Computed values

[GGA-PBEsol] Zn2MgCdS4 in P3m1, No. 156, neutral Mg-on-S antisite (MgS) (next to 1 Mg and 3 Zn), 32-atom cell: calculated largest energy gap near the Fermi level = 1.060 eV, calculated highest occupied to lowest unoccupied eigenvalue gap = 0.000 eV
[PET-OMAD-S (machine-learned potential)] CsRbSnI6 in F-43m: V/N = 42 Å³ per atom
[HSE06@PBE] BC2N in P2221, (110) surface, 10.2 Å film: electron affinity = 4.8 eV
[PBEsol+D3] wurtzite InN in P63mc, (10-10) surface, 9.3 Å film: ionisation energy = 5.2 eV
[PET-MAD-S 1.6 (machine-learned potential)] body-centered cubic tungsten: bulk modulus K = 234 GPa; vs lab value: bulk modulus 311.5 GPa
[r2SCANh] HfSi4C5(1 0 0) in I-4, No. 82, 3.5 Å film (remark: doubtful: the step to a band edge, which was taken from another method's bands, may not hold here): electron affinity = 4.3 eV
[r2SCAN meta-GGA] PbLi3 in Fm-3m, No. 225, neutral vacancy on the Li sublattice (VLi) (next to 4 Li and 4 Pb), 32-atom cell, Pb-rich: formation enthalpy = 0.7 eV
[r2SCAN meta-GGA] PtNiZn2 in Pmmm, (110) surface, 8.6 Å film: E_vac − E_F = 4.9 eV
[GGA-PBEsol] tin dioxide (SnO2), thin (110)-oriented layer, about 7 Å thick, with Hf for the outermost Sn: ionisation energy = 6.1 eV
[PET-OMat-S (machine-learned potential)] Bi4GaIn3 in I-42m, No. 121: V/N = 30 Å³ per atom
[HSE06@PBE] CuPt-ordered Ga2PAs in R3m, (11-20) surface, 11.8 Å film: calculated min. direct gap = 2.127 eV; vs lab value: GaP0.5As0.5 (alloy, F-43m): smallest direct gap 2.04 eV (polycrystal, 1e+17 carriers per cm³, 300 K, electroreflectance)
[GGA-PBE] manganese diboride (MnB2) in P6/mmm, No. 191, Mo atom occupying a Mn lattice site (MoMn), 1 in 8: DOS near E_F (about ±0.4 eV) = 0.317 states/eV per atom, spin polarisation of the electronic states near the Fermi level = -17.63 %, net magnetic moment of the simulation cell (spin only) = 1.012 Bohr magnetons, largest atomic spin magnetic moment = 2.326 Bohr magnetons
[GGA-PBEsol] GeSi7 in Pm, No. 6, P atom occupying a Si lattice site (PSi) (site 4 of 7), 3.57% P: calculated largest energy gap near the Fermi level = 0.239 eV, calculated highest occupied to lowest unoccupied eigenvalue gap = 0.000 eV
[DFT-LDA] B2 cobalt aluminide, neutral vacancy on the Co sublattice (VCo), 32-atom cell, Al-rich (remark: doubtful: it includes the strain energy of another functional's geometry): formation enthalpy = 0.2 eV
[PET-OMat-S (machine-learned potential)] Al4CoRu in R-3m, No. 166: heat of formation = -0.3 eV per atom
[GGA-PBE] YNi2Si2 in I4/mmm, (100) surface, 5.9 Å film (remark: doubtful): DOS near E_F (about ±0.2 eV) = 0.648 states/eV per atom
[GGA-PBE] Zn3Cd2MgO6, thin (10-10)-oriented layer, about 10 Å thick ({11-20} on the underlying hexagonal axes), with Cu for the outermost Cd: largest atomic spin magnetic moment = 0.518 Bohr magnetons
[PW91] Bi3Sb3Se5S4, sheet (remark: doubtful: it includes the strain energy of another functional's geometry): mixing enthalpy ΔH_mix with respect to BiSbS3 and BiSbSe3 in the same 2D structure = 0.403 meV atom⁻¹
[GGA-PBEsol] ZrHf3Se5S3, 2D slab: electron affinity = 5.2 eV
[LAK] CaSrTe2(1 1 0) in P4/mmm, No. 123, 9.7 Å film: electron affinity = 2.4 eV
[HSE06@PBE] GeSiO4 in C2, No. 5, P atom occupying an O lattice site (PO) (site 2 of 5), 1 in 24: calculated highest occupied to lowest unoccupied eigenvalue gap = 2.716 eV, net magnetic moment of the simulation cell (spin only) = 1 Bohr magnetons, largest atomic spin magnetic moment = 0.325 Bohr magnetons
[PBE+D3(BJ)] SnGeSe4 in P-3m1, Bi substituting for Sn, 1 in 4: lattice parameter a = 3.765 angstrom, average distance from the impurity site to the 6 nearest atoms = 2.821 angstrom
[r2SCAN+D3(BJ)] lead(II) oxide (PbO) in Pmn21, No. 31, 2D slab, 1 layer: conduction-band effective mass = 0.33 m_e
[GGA-PBE] Pb4SnS2Se3 in R-3m, (11-20) surface, 4.3 Å film: γ_surf = 0.2 J/m2
[r2SCAN meta-GGA] cobalt (Co) in Fm-3m, No. 225, substitutional Ni atom (NiCo), 1 in 27: DOS near E_F (about ±0.4 eV) = 0.770 states/eV per atom, spin polarisation of the electronic states near the Fermi level = -65.49 %, net magnetic moment of the simulation cell (spin only) = 49.1 Bohr magnetons, largest atomic spin magnetic moment = 1.975 Bohr magnetons
[rev-vdW-DF2] Ge2Si in I4/mmm, No. 139: calculated electronic band gap = 0.0 eV
[HSE06@PBE] anatase-type zirconia: calculated electronic band gap = 5.9 eV; vs lab value: ZrO2 (phase not stated): band gap 5.8 eV
[DFT-LDA] VMn in Pm-3m, (110) surface, 8.1 Å film (remark: doubtful): E_vac − E_F = 5.1 eV
[GGA-PBE] ferric chloride (FeCl3), 2D slab: largest atomic spin magnetic moment = 3.788 Bohr magnetons
[PW91] Li2HfWO6 in R3: calculated largest energy gap near the Fermi level = 2.980 eV, calculated highest occupied to lowest unoccupied eigenvalue gap = 2.980 eV
[r2SCAN meta-GGA] tungsten disulfide (WS2) in P63/mmc, No. 194 (remark: doubtful: it includes the strain energy of another functional's geometry): heat of formation = -0.9 eV per atom; vs lab value: formation enthalpy -259.4 kJ/mol, or -0.8962 eV/atom (thermochemical tables)
[PET-MAD-S 1.6 (machine-learned potential)] AlCuTi2 in P4/mmm, No. 123: bulk modulus K = 118 GPa